We ran HSE06@PBE on a two-dimensional crystal of HfZrP2Cl2 (remark: doubtful) and found that its electron affinity is 4.20 eV.

We ran HSEsol on GeO2 (space group P4_2/mnm) (lattice fixed to that of TiO2) and found that its calculated band gap is 2.34 eV. In the lab, unstrained GeO2 (rutile, P42/mnm) shows a band gap of 4.68 eV (10 K, optical absorption).

We ran rSCAN on Cr2AlAs (space group P21) (+1.5% biaxial strain in the (100) plane) and found that its magnetic moment is 0.85 μB/atom.

When GeSiN2O (space group Cm) ((001)-plane biaxial strain: -2.25%) is calculated with DFT (PBE), the mean in-plane stress, positive in tension is -6.202 GPa.

When AgAlSSe (space group Cc) is calculated with DFT (PBEsol), the density is 4.583 g/cm³, the mean distance to the nearest neighbour is 2.354 Å, the lattice constant a is 8.147 Å, the lattice constant b is 8.164 Å, the lattice constant c is 6.681 Å and the β of the conventional cell is 126.7 °.

When GeBi2Sb2Te7 (space group P3m1) ((0001)-plane biaxial strain: -0.8%) is calculated with rev-vdW-DF2, the volume is 32.2 Å³/atom.

We ran SevenNet-0 (machine-learned potential) on Hg2MgSTe2 (space group Imm2) (remark: without LO-TO splitting) and found that its highest zone-center phonon is 274 cm-1.

We ran optB88-vdW on Sc2GaAlS6 (space group Cm) and found that its calculated band gap is 0.69 eV.